First-principles data

With DFT (PBEsol), we obtain for monoclinic barium yttrium oxide Ba₂Y₂O₅ (C2/m, monoclinic) a calculated min. direct gap of 3.049 eV. Calculations on monoclinic Sn₂Ge₃S₂Te₃ (Cm, monoclinic) (under uniaxial strain of -0.5% in the [100] direction) with DD-r²SCANH yield a calculated min. direct gap of 0.807 eV. With DFT (r2SCAN), we obtain for YBiOS2 (Ima2) a calculated min. direct gap of 2.113 eV. Calculations on YNbO4 (I41/amd) (on the lattice of YVO4) with r²SCAN+D3(BJ)-ATM yield a calculated min. direct gap of 4.766 eV. Experiment gives unstrained YNbO4 (C2/c) a band gap of 4.1 eV (powder, absorption edge and luminescence excitation). With HSEsol+SOC, we obtain for monoclinic CaSF (C2/m, monoclinic) (using the BaSF cell parameters) a calculated min. direct gap of 2.720 eV. With AM05, we obtain for rock-salt SrO (Fm3̄m, cubic) (P = 8 GPa) a calculated min. direct gap of 3.211 eV. As measured, SrO (NaCl structure, Fm-3m) at ambient pressure has a smallest direct gap of 5.79 eV (2 K, at X). Calculations on trigonal Ga₆Se₅S (P3m1, trigonal) (P = 6 GPa) with r²SCAN+D3(BJ) yield a calculated min. direct gap of 1.596 eV. Calculations on orthorhombic magnesium cadmium mercury telluride MgCd₂HgTe₄ (Amm2, orthorhombic) with hybrid DFT (HSE06) yield a calculated min. direct gap of 1.215 eV. Calculations on wurtzite-stannite Cu₂CdSiSe₄ (under uniaxial strain of +1% in the [010] direction) with DFT (r2SCAN) yield a calculated min. direct gap of 0.788 eV. With LAK, we obtain for chalcopyrite ZnGeAs₂ a calculated min. direct gap of 0.997 eV. In experiments on it, the band gap is 1.16 eV (thermal gap, extrapolated to 0 K, conductivity). Calculations on trigonal lithium scandium sulfide LiScS₂ (P3̄m1, trigonal) with hybrid DFT (HSE06) yield a calculated min. direct gap of 3.491 eV. With hybrid DFT (HSE06), we obtain for stannite-type Cu₂HgGeS₄ (shear strain of +3.38% between the [001] and [110] directions) a calculated min. direct gap of 1.095 eV. When unstrained Cu2HgGeS4 (high-temperature orthorhombic, Pmn21) is measured, the band gap is 1.6 eV. With hybrid DFT (HSE06), we obtain for monoclinic Cu₂HgGeTe₂SSe (Cm, monoclinic) (under uniaxial strain of -1.2% in the [001] direction) (remark: doubtful) a calculated min. direct gap of 0.514 eV. With HISS, we obtain for rhombohedral lanthanum scandium indium nitride La₂Sc₂InN₅ (R3m, rhombohedral) a calculated min. direct gap of 1.883 eV. With r²SCAN0, we obtain for monoclinic BiSbGeO₅ (Cm, monoclinic) (under uniaxial strain of +0.8% in the [001] direction) a calculated min. direct gap of 4.829 eV, a total energy per atom referenced to zero strain of 0.358 meV atom⁻¹ and a uniaxial normal stress (compression negative) of 0.951 GPa. With MS-B86bl, we obtain for hexagonal molybdenum telluride MoTe₂ (P6̄m2, hexagonal) (+1% equibiaxial strain in (0001)) a calculated min. direct gap of 1.012 eV. Experiment gives MoTe2 (P63/mmc) a smallest direct gap of 1.06 eV (roughly, as the A exciton's energy, at an unstated temperature, by spectroscopic ellipsometry, on exfoliated multilayer flakes).